Calculated properties

## Hf3S4Se2 (P-3m1), +0.5% biaxial strain in the (0001) plane
PBE+D3(BJ) results
elastic strain energy: 0.471 meV atom⁻¹
average in-plane stress (tensile positive): 0.769 GPa

## TaSi5C6 (P31m)
PET-OMat-S (machine-learned potential) results
heat of formation: -0.1 eV per atom

## SiC (P63/mmc)
DFT (PBE) results
remark: without LO-TO splitting
maximum zone-center phonon frequency (no LO-TO splitting): 758 1/cm
experimental value: SiC (3-layer polytype, F-43m): highest zone-centre phonon 795 cm⁻¹ (Raman)

## B2 CsBr, under 3 GPa pressure
PBE+D3(BJ) results
mean atomic volume: 34 A^3/atom

## Fe9Ga2Ge (I4/mmm)
PET-OMat-S (machine-learned potential) results
remark: without LO-TO splitting
maximum zone-center phonon frequency (no LO-TO splitting): 284 1/cm

## KEuAu2As2 (P-3m1)
DFT (PBEsol) results
max. atomic spin moment m_s: 6.437 μ_B

## WPO5 (Pnma)
DFT (r2SCAN) results
remark: doubtful
DOS within ~0.4 eV of E_F: 0.361 states/eV per atom

## TaTe2 (Cmce), same cell size and shape as ReTe2
r2SCAN+D3(BJ) results
DOS within ~0.4 eV of E_F: 0.545 states/eV per atom

## Sn4SiGe3 (Pm)
DFT (PBE) results
mean atomic volume: 29 A^3/atom

## Nb3Al5 (Pmmm)
MACE-MPA-0 (machine-learned potential) results
G_VRH: 68.58 GPa
Young's modulus (Voigt–Reuss–Hill average): 179.3 GPa
Voigt-Reuss-Hill Poisson ratio ν_VRH: 0.307
polycrystalline longitudinal sound velocity: 6.862 km/s
isotropic aggregate V_S: 3.620 km/s
θ_D^el: 474.2 K

## GaAlP2 (R3m), same cell size and shape as GaAlAs2
DFT (PBEsol) results
softest optical mode frequency at q = 0 (negative if unstable): 99.87 1/cm

## WTi2 (I4/mmm), +0.75% isotropic strain within the (001) plane
DFT (PBEsol) results
mean atomic volume: 16 A^3/atom

## MoReS4 (P-6m2), at 2 GPa
rev-vdW-DF2 results
DOS within ~0.2 eV of E_F: 0.563 states/eV per atom
max. atomic spin moment m_s: 0.000 μ_B

## In4GaAlAs6 (P3m1)
DFT (LDA) results
cell length a: 4.174 Å
c: 20.47 Å
density ρ: 5.406 g/cc
nearest-neighbor distance averaged over all atoms: 2.523 Å
shortest center-to-vertex distance in the Al coordination polyhedron: 2.438 Å
maximum distance from Al to its first-shell neighbors: 2.513 Å

## HfPtSi (F-43m)
PET-OMAD-S+D3(BJ) (machine-learned potential) results
polycrystalline longitudinal sound velocity: 4.763 km/s
isotropic aggregate V_S: 2.301 km/s
θ_D^el: 294.3 K

## Ta2SiGe (Pmmm)
DFT (LDA) results
heat of formation: -0.2 eV per atom